DFT results

We ran PET-MAD-S 1.6 (machine-learned potential) on Pb3 S4 Sn1 [R-3m] (at 8 GPa) (remark: without LO-TO splitting) and found that its top zone-centre optical mode is 276 cm^-1.
When C5 Si3 [Amm2] is calculated with r2SCAN meta-GGA (remark: without LO-TO splitting), the top zone-centre optical mode is 978 cm^-1.
We ran PET-OMat-S (machine-learned potential) on Al5 As1 P1 Sb3 [R3m] (remark: without LO-TO splitting) and found that its top zone-centre optical mode is 412 cm^-1.
When Ca3InN [Pm-3m] is calculated with DFT-LDA (remark: without LO-TO splitting), the top zone-centre optical mode is 297 cm^-1.
When In1 N1 Zr2 [R-3m] is calculated with DFT-LDA (remark: without LO-TO splitting), the top zone-centre optical mode is 543 cm^-1.
When Al1 Au1 La1 [P-62m] is calculated with SevenNet-0 (machine-learned potential) (remark: without LO-TO splitting), the top zone-centre optical mode is 249 cm^-1.
When Ga5AlP6 [C222] is calculated with r2SCAN meta-GGA (remark: without LO-TO splitting), the top zone-centre optical mode is 448 cm^-1.
We ran DFT-LDA on Cd1 Sn3 Te4 [P4/mmm] (remark: without LO-TO splitting) and found that its top zone-centre optical mode is 116 cm^-1.
We ran PET-OMAD-S (machine-learned potential) on As3 Ga2 In2 Sb1 [R3m] (remark: without LO-TO splitting) and found that its top zone-centre optical mode is 243 cm^-1.
When Ag2 O4 Si1 Zn1 [Pc] (ε_[001] = +1%, uniaxial) is calculated with HSE06 hybrid DFT (remark: without LO-TO splitting), the top zone-centre optical mode is 929 cm^-1.
When TiO2-II (+1.8% [001]/[100] shear strain) is calculated with r2SCAN meta-GGA (remark: without LO-TO splitting), the top zone-centre optical mode is 822 cm^-1. Experimentally, unstrained TiO2 (rutile, P42/mnm) has a highest zone-centre phonon of 826 cm⁻¹ (B2g, highest Raman-active mode).
When Bi2 O5 Zr1 [Cmc21] (same cell size and shape as Bi2TiO5) is calculated with DFT (PBEsol) (remark: without LO-TO splitting), the top zone-centre optical mode is 771 cm^-1.
We ran DFT (PBEsol) on Cs2KRbAu2P2 [Pm] (at 8 GPa) (remark: without LO-TO splitting) and found that its top zone-centre optical mode is 358 cm^-1.
When MgCd5S2Te4 [P3m1] (at 1.5 GPa) is calculated with HSE06 hybrid DFT (remark: without LO-TO splitting), the top zone-centre optical mode is 377 cm^-1.
We ran SevenNet-0 (machine-learned potential) on N2 Nb2 Ru1 Ti1 [Imm2] (remark: without LO-TO splitting) and found that its top zone-centre optical mode is 522 cm^-1.
When CoIrGe2 [Pmn21] (+2% uniaxial strain along [010]) is calculated with PET-MAD-S 1.6 (machine-learned potential) (remark: without LO-TO splitting), the top zone-centre optical mode is 286 cm^-1.
We ran DFT (PBEsol) on O4 Si1 Ti1 [F-43m] ((001)-plane biaxial strain: -1.5%) (remark: without LO-TO splitting) and found that its top zone-centre optical mode is 1082 cm^-1.
When Cu2 Mg1 Te4 V1 [I-42m] (same cell size and shape as MgCu2SnTe4) is calculated with DFT (PBEsol) (remark: without LO-TO splitting), the top zone-centre optical mode is 263 cm^-1.
When S1 Sr3 Te2 [I4/mmm] is calculated with PET-MAD-S 1.6 (machine-learned potential) (remark: without LO-TO splitting), the top zone-centre optical mode is 221 cm^-1.
We ran DFT (PBEsol) on Cu1 F6 Li1 Sr1 [P312] (ε_[1-100] = +1.5%, uniaxial) (remark: without LO-TO splitting) and found that its top zone-centre optical mode is 494 cm^-1.
We ran r2SCAN meta-GGA on epsilon-Bi2O3 (+3% (100) biaxial strain, out-of-plane dimension fixed) (remark: without LO-TO splitting) and found that its top zone-centre optical mode is 604 cm^-1.
We ran r2SCAN meta-GGA on Mo1 Nb1 Pd1 [P4/nmm] ((001)-plane biaxial strain: +2%) (remark: without LO-TO splitting) and found that its top zone-centre optical mode is 258 cm^-1.
We ran optB88-vdW on Al2 B1 Os2 Y1 [P4/mmm] (remark: without LO-TO splitting) and found that its top zone-centre optical mode is 631 cm^-1.
We ran PET-OMAD-S (machine-learned potential) on Ge2 Hf6 Ni1 [P-62m] (ε_[0001] = +0.5%, uniaxial) (remark: without LO-TO splitting) and found that its top zone-centre optical mode is 226 cm^-1.
When wurtzite BN (+2.25% [11-20]/[1-100] shear strain) is calculated with HSE06 hybrid DFT (remark: without LO-TO splitting), the top zone-centre optical mode is 1157 cm^-1. Experiment gives unstrained BN (hexagonal, AA' stacking, P63/mmc) a highest zone-centre phonon of 1366 cm⁻¹ (Raman spectroscopy).
When In2 Rh1 Y1 [Cmcm] is calculated with HSE06 hybrid DFT (remark: without LO-TO splitting), the top zone-centre optical mode is 178 cm^-1.
We ran HSE06 hybrid DFT on Al1 Ni1 Ti1 W1 [F-43m] (remark: without LO-TO splitting) and found that its top zone-centre optical mode is 315 cm^-1.
When tetragonal BaMoO4 ((001)-plane biaxial strain: +0.75%) is calculated with DFT (PBEsol) (remark: without LO-TO splitting), the top zone-centre optical mode is 890 cm^-1. When unstrained BaMoO4 (I41/a) is measured, the highest zone-centre phonon is 892 cm⁻¹ (spontaneous Raman).
When Ru1 V7 [Im-3m] is calculated with MACE-MPA-0 (machine-learned potential) (remark: without LO-TO splitting), the top zone-centre optical mode is 268 cm^-1.
We ran DFT (PBEsol) on Li1 Rh2 Ti1 [P4/mmm] (remark: without LO-TO splitting) and found that its top zone-centre optical mode is 490 cm^-1.
When CuAlSe2 [P42/m] (+1.5% biaxial strain in the (001) plane) is calculated with MACE-MPA-0 (machine-learned potential) (remark: without LO-TO splitting), the top zone-centre optical mode is 394 cm^-1.
When Cd2 Mg1 O3 S1 Zn1 [Pm] (ε_[010] = +1.6%, uniaxial) is calculated with SevenNet-0 (machine-learned potential) (remark: without LO-TO splitting), the top zone-centre optical mode is 485 cm^-1.